First-principles data

Heusler Pd2HfAl (space group Fm-3m, no. 225) by r2SCAN0 → unit-cell parameter a 6.368 angstrom; vs experiment: a = 6.376 Å (polycrystal, powder XRD)
Mn2SiO4 (space group Pnma, no. 62) by HSE06 → C33 252 GPa, C44 51.5 GPa, C66 39.9 GPa
C15 ZrMo2 by PBE → formation enthalpy -0.14 eV per atom; vs experiment: formation enthalpy = -17.4 kJ/mol (powder, high-temperature direct synthesis calorimetry)
Ca2N (space group R-3m, no. 166) by PBEsol, Reuss's bound, as under hydrostatic pressure → bulk modulus B 34 GPa; vs experiment: bulk modulus = 48.9 GPa (powder, synchrotron XRD in a diamond anvil cell without pressure medium)
cubic BaSnO3 (space group Pm-3m, no. 221) by rev-vdW-DF2 → calculated bandgap energy 0.68 eV; vs experiment: band gap = 3.1 eV (perovskite)
tetragonal BaO2 (space group I4/mmm, no. 139) by PBEsol (remark: of the electrons alone, at long wavelengths) → refractive index n 1.92, Δn 0.0668; vs experiment: refractive index = 1.85 (at 589 nm, greatest principal value)
GdFeO3 (space group Pnma) by r2SCAN+U, with HSE06's ε∞ → static ε_r 25.5
RbOs2O6 beta-pyrochlore by r2SCAN → unit-cell parameter a 10.120 angstrom; vs experiment: a = 10.114 Å (β-pyrochlore)
Th3P4-type La3S4 by vdW-DF-cx → bulk modulus B 85 GPa; vs experiment: bulk modulus = 74 GPa
ThMn12-type TiBe12 by vdW-DF3-opt2 → orientation-averaged shear modulus G 136 GPa, E (polycrystalline average) 302 GPa, isotropic Poisson's ratio 0.109, C11 357 GPa, C12 1.1 GPa, C13 34.5 GPa; vs experiment: shear modulus = 128 GPa (D2b), Young's modulus = 282 GPa (D2b), Poisson's ratio = 0.099 (D2b)
A15 Nb3Ge by RPBE → atomic volume 17.5 Å3/atom; vs experiment: volume = 17.25 Å³/atom (diffraction)
tetragonal Mo5Si3 (space group I4/mcm, no. 140) by rev-vdW-DF2 → net magnetic moment μ 0.00 μ_B/atom
KH (space group Fm-3m, no. 225) by HSE06+D3 → unit-cell parameter a 5.513 angstrom; vs experiment: a = 5.71 Å (rock salt)
C14 HfAl2 by HSEsol → unit-cell parameter a 5.213 angstrom, lattice parameter c 8.615 angstrom; vs experiment: a = 5.241, c = 8.674 Å (powder X-ray diffraction)
rock salt YS by rVV10 → C33 228 GPa, C44 21.0 GPa, C66 21.0 GPa; vs experiment: C44 = 30 GPa
MnPS3 (space group C2/m, no. 12) by PBE0 → atomic volume 23.5 Å3/atom
chalcopyrite AgGaS2 (space group I-42d) by BEEF-vdW → formation enthalpy -0.53 eV per atom; vs experiment: formation enthalpy = -0.7846 eV/atom (298 K, EMF)
Cs2SnI6 (space group Fm-3m, no. 225) by PBE → formation enthalpy -0.93 eV per atom
LaPt (space group Cmcm, no. 63) by PET-OMATPES (a learned potential that was trained on r2SCAN), at its own relaxed structure and not DFT's → atomic volume 25.3 Å3/atom
hexagonal Laves phase LaOs2 by HSEsol → atomic volume 18.6 Å3/atom; vs experiment: LaOs2 (Fd-3m): volume = 19.29 Å³/atom (diffraction)
senarmontite (Sb2O3) by PET-OMat (a learned potential that was trained on PBE), at its own relaxed structure and not DFT's → formation enthalpy -1.31 eV per atom; vs experiment: formation enthalpy = -1440.6 kJ/mol for Sb4O6 (cubic, 298 K)
tetragonal Fe2B by PBE → formation enthalpy -0.31 eV per atom; vs experiment: formation enthalpy = -17 kcal/mol (298 K)
berthierite (FeSb2S4) (space group Pnma, no. 62) by HSE06 (remark: in its own antiferromagnetic order) → net magnetic moment μ 0.00 μ_B/atom
InNbO4 (space group P2/c) by PBE → atomic volume 12.5 Å3/atom; vs experiment: volume = 11.96 Å³/atom (diffraction)
delta-CsPbI3 (space group Pnma) by r2SCAN+rVV10, corrected for spin-orbit coupling → formation enthalpy -1.14 eV per atom; vs experiment: formation enthalpy = -1.117 eV/atom (solution calorimetry in DMSO)
rhodochrosite (MnCO3) (space group R-3c) by r2SCAN+D3 (remark: D3 may have made this false) → unit-cell parameter a 4.763 angstrom, lattice parameter c 15.475 angstrom; vs experiment: a = 4.78, c = 15.67 Å (rhodochrosite)
CsCl-type TiNi by rVV10 → unit-cell parameter a 3.019 angstrom; vs experiment: a = 3.01 Å (CsCl type)
hexagonal Pd2Ge (space group P-62m, no. 189) by PBEsol → atomic volume 14.7 Å3/atom
wurtzite BeO (space group P63mc, no. 186) by r2SCANh (remark: the highest of several in any direction) → long-wavelength LO phonon frequency ω_LO 1126 1/cm; vs experiment: zone-centre LO phonon = 1085 cm⁻¹ (wurtzite, single crystal, A1)
CoSb2O6 (space group P42/mnm, no. 136) by r2SCANh → unit-cell parameter a 4.651 angstrom, lattice parameter c 9.281 angstrom; vs experiment: a = 4.65, c = 9.276 Å (trirutile)
LaPd2As2 (space group I4/mmm, no. 139) by vdW-DF2 → atomic volume 22.2 Å3/atom
Li2B4O7 (space group I41cd, no. 110) by PBE → orientation-averaged shear modulus G 41.2 GPa, E (polycrystalline average) 91.9 GPa, isotropic Poisson's ratio 0.115, C11 120 GPa, C12 9.0 GPa, C13 24.7 GPa; vs experiment: C11 = 127.6 GPa (single crystal, 298 K, plate resonance), C12 = 1.5 GPa (tetragonal), C13 = 32 GPa (single crystal, 298 K, plate resonance)